MACE-MPA-0 (machine-learned potential) run on InP (indium monophosphide) finished: cell volume per atom = 26.7 Å3/atom [experimental value: volume = 25.03 Å³/atom (diffraction)]
Stillinger-Weber (force field) run on Zn4CdSe5 (space group I-4m2, #119), -2.4% equibiaxial strain in (001) finished: elastic strain energy = 8.340 meV/atom, mean in-plane normal stress in the tension-positive convention = -2.316 GPa
mBJ run on β-trisilicon tetranitride (space group P63/m, #176) finished: computed E_gap = 5.76 eV [experimental value: Si3N4 (amorphous): band gap = 5.0 eV (stoichiometric)]
PET-OMAD-S (machine-learned potential) run on AlGaInP3 (space group Imm2, #44) finished: bulk modulus B0 = 75 GPa
DFT-LDA run on W2MoCrN4 (space group P-3m1) (remark: doubtful) finished: bulk modulus B0 = 412 GPa
GGA-PBEsol run on zinc-blende aluminium nitride finished: bulk modulus B0 = 202 GPa [experimental value: AlN (hexagonal, P63mc): bulk modulus = 207.9 GPa]
HSE06 hybrid DFT run on AlScYN3 (space group P3m1, #156) finished: computed minimum direct band gap = 2.540 eV
r2SCAN meta-GGA run on Rh6MoNb (space group P-6m2, #187) finished: DOS near EF (about ±0.2 eV) = 0.690 states/eV per atom
PBE+D3(BJ)-ATM run on rutile titanium(IV) oxide (space group P42/mnm, #136), ε_[001] = -1.6%, uniaxial (remark: doubtful) finished: electron band mass = 0.83 m0 [experimental value: unstrained TiO2 (anatase, I41/amd): electron mass = 1 m_e (approximate)]
vdW-DF-cx run on Ru8GeSi7 (space group R3, #146) finished: computed E_gap = 0.21 eV
r2SCAN meta-GGA run on Mg3SSe2 (space group P3m1, #156) finished: electron band mass = 0.24 m0
PBE+U run on PbTiO3 (lead titanium oxide) (space group Pm-3m, #221) finished: cell volume per atom = 12.8 Å3/atom [experimental value: PbTiO3 (P4mm): volume = 12.68 Å³/atom (298 K, diffraction)]
rev-vdW-DF2 run on Mo3TaS5Se3 (space group P3m1, #156), +3% equibiaxial strain in (0001) finished: elastic strain energy = 23.68 meV/atom, mean in-plane normal stress in the tension-positive convention = 6.502 GPa
DFT-LDA run on WHfN2 (space group P-6m2, #187), +3.38% shear deformation between [0001] and [11-20] finished: DOS near EF (about ±0.2 eV) = 0.355 states/eV per atom, average electron speed at the Fermi level = 2.778 10⁵ m/s, elastic strain energy = 6.593 meV/atom, stress in shear = 5.826 GPa
r2SCAN meta-GGA run on PtSnSe4, atomically thin sheet, biaxial in-plane strain ε = +1% (remark: without LO-TO splitting) finished: highest phonon wavenumber at q = 0 (without LO–TO splitting) = 233 cm^-1
GGA-PBE run on CoW15 (space group Pm-3m, #221) finished: magnetic moment = 0.11 μ_B/atom
DFT-LDA run on Mg2AsBr (space group R3m, #160) finished: elastic stiffness coefficient c44 = 7.41 GPa, ν (Hill average) = 0.361, aggregate compressional wave velocity VP = 3.740 km/s, speed of sound (shear waves, polycrystal) = 1.746 km/s, elastic Debye temperature θD = 193.4 K
GGA-PBEsol run on B2 cobalt monoaluminide (space group Pm-3m, #221), -2% equibiaxial strain in (001) finished: DOS near EF (about ±0.2 eV) = 0.424 states/eV per atom, average electron speed at the Fermi level = 2.960 10⁵ m/s, elastic strain energy = 9.064 meV/atom, mean in-plane normal stress in the tension-positive convention = -6.019 GPa
GGA-PBE run on LaSm (space group R-3m, #166), under uniaxial strain of +1.5% in the [1-100] direction, other dimensions fixed finished: nearest-neighbor distance averaged over all atoms = 3.732 angstrom, d_min(Sm–first shell) = 3.732 angstrom, d_max from Sm to its first coordination shell = 3.775 angstrom
HSEsol run on CuRb3O2 (space group R-3c, #167) finished: computed minimum direct band gap = 2.908 eV
GGA-PBE run on Al2ScN3 (space group P63mc, #186), +1.12% shear deformation between [1-100] and [11-20] finished: elastic strain energy = 0.427 meV/atom, stress in shear = 1.024 GPa
rVV10 run on Mo3PtTe8 (space group Pmm2, #25), -0.75% equibiaxial strain in (010) finished: cell volume per atom = 26.7 Å3/atom
GGA-PBE run on MnP-type FeAs (space group Pnma) finished: cell volume per atom = 13.5 Å3/atom [experimental value: volume = 13.81 Å³/atom (diffraction)]
MACE-MPA-0 (machine-learned potential) run on Ag (metallic silver) (space group R-3m, #166), P = 8 GPa finished: cell volume per atom = 16.7 Å3/atom [experimental value: Ag (Fm-3m) at ambient pressure: volume = 16.87 Å³/atom (diffraction)]